With PBE, we obtain for a 2D form of Hf3 Se5 Te1 a computed bandgap of 0.45 eV.
With HSE06@PBE, we obtain for Zr2N2O in I4/mmm a computed bandgap of 2.89 eV.
With HSE06@PBE, we obtain for strontium metaplumbate (SrPbO3) in I4/mcm, #140 a computed bandgap of 0.70 eV. As measured, SrPbO3 (Pnma) has a band gap of 1.76 eV (optical).
With GW (G₀W₀@PBE), we obtain for HfNiSi in F-43m (+3% biaxial strain in the (001) plane, other dimensions held) a computed bandgap of 1.12 eV.
With LDA, we obtain for NaPd3 intermetallic in I4/mmm, #139 (+3% biaxial strain in the (001) plane) a computed bandgap of 0.00 eV.
With r2SCAN, we obtain for B2 C2 Mn1 Rh3 in P-6m2, #187 (-1.2% uniaxial strain along [0001]) a computed bandgap of 0.00 eV.
With r2SCAN, we obtain for alpha-NbPd3 (-1.6% biaxial strain in the (100) plane) a computed bandgap of 0.00 eV.
Calculations on Ge1 Si2 in Imma, #74 (at 6 GPa) with PBE0@PBE yield a computed bandgap of 1.54 eV.